formula, symmetry, case, method, remark, result, experimental value
GdOs2, #194, -, GGA-PBEsol, -, DOS near EF (about ±0.4 eV) 0.963 states/eV per atom; near-EF spin polarization 0.77 %; largest on-site spin moment 7.001 Bohr magnetons, -
Ti5Al2N3, #166, "neutral vacant Ti site (site 1 of 3), 40-atom simulation cell, with respect to the elemental phases", r²SCAN, -, formation energy 3.6 eV, -
MgLa2SnO6, #148, -, GGA-PBEsol, -, enthalpy of formation -2.9 eV atom⁻¹, -
BaRhIn2, -, "thin (001)-oriented layer, t ≈ 8 Å, outermost In atoms replaced with Ga", r²SCAN, -, DOS near EF (about ±0.2 eV) 0.317 states/eV per atom, -
K2AgAuTe2(11-20) surface, #187, 7.0-Å-thick slab, GGA-PBEsol, -, surface energy σ 0.3 J/m^2, -
ScAlGe(100) surface, #129, 3.9-Å-thick slab, r²SCAN, -, work function Φ 4.0 eV, -
Nb3Ni, #223, "neutral vacant Nb site, 32-atom host supercell", r²SCAN, -, DOS near EF (about ±0.4 eV) 0.996 states/eV per atom, -
Cd6NiPtAu4, #139, -, MS0, -, DOS near EF (about ±0.4 eV) 0.344 states/eV per atom, -
Pd2In3, P-3m1, "Ti substituting for In (11-fold site), 5.56% Ti", GGA-PBEsol, -, DOS near EF (about ±0.4 eV) 0.348 states/eV per atom, -
Mg3Ag4Al, #139, "Cd atom occupying a Mg lattice site (14-fold site), 1 out of 15", GGA-PBEsol, -, DOS near EF (about ±0.4 eV) 0.239 states/eV per atom, -
RbSbF3Br(010) surface, #2, 13.6-Å-thick slab, r2SCAN+D4, -, EA 1.9 eV, -
Pt2CuAl(100) surface, #139, 4.0-Å-thick slab, MACE-MPA-0 (machine-learned potential), -, surface energy σ 1.6 J/m^2, -
Nb4Ru5Ni, #12, -, GGA-PBEsol, -, DOS near EF (about ±0.2 eV) 0.696 states/eV per atom, -
strontium orthogermanate, #14, "B atom occupying a Ge lattice site, 1 out of 4", HSE, -, a 5.756 Å; lattice parameter b 7.195 Å; length of lattice vector c 11.06 Å; average distance from the dopant site to its 4 nearest neighbors 1.489 Å; lattice volume change on a per-atom basis -3.196 %, -
WCo2Al(110) surface, #123, 3.8-Å-thick slab, SOGGA, -, work function Φ 4.6 eV, -
P2WO8, #2, "H atom occupying an O lattice site (site 4 of 6), 1 out of 32", r2SCAN+rVV10, "doubtful: differences from other cells or methods may come from unequal k-meshes, smearings or other settings", largest on-site spin moment 0.206 Bohr magnetons, -
Y2IrIn, #123, "Cd atom occupying an In lattice site, 1 out of 8", HSE, -, DOS near EF (about ±0.4 eV) 0.449 states/eV per atom, -
InGa3As2Sb2, C2, "Al substituting for In, 1 in 4", GGA-PBEsol, -, substitutional energy -0.3 eV, -
AGS(010) surface, #33, 11.9-Å-thick slab, HISS, -, calculated band-gap energy 3.2 eV, "AgGaS2 (Pna21): band gap 2.7 eV (nanostructure, 295 K, optical absorption)"
ordered ZnS0.8Te0.2(100) surface, #82, 17.4-Å-thick slab, r2SCAN+D3(BJ), -, EA 3.8 eV, -
ZnRhF6, #148, -, r²SCAN, -, largest on-site spin moment 0.641 Bohr magnetons, -
CaAl2Te4, I422, -, r²SCAN, -, a 8.191 Å; length of lattice vector c 6.703 Å, -
KTlCl2, #225, -, GGA-PBEsol, -, V/N 26 Å³/atom, -
RhCo2Ni3Al6, #123, "neutral vacant Ni site (site 1 of 2), 48-atom simulation cell, with respect to the elemental phases", r2SCAN+rVV10, doubtful: it includes the strain energy of another functional's geometry, formation energy 1.3 eV, -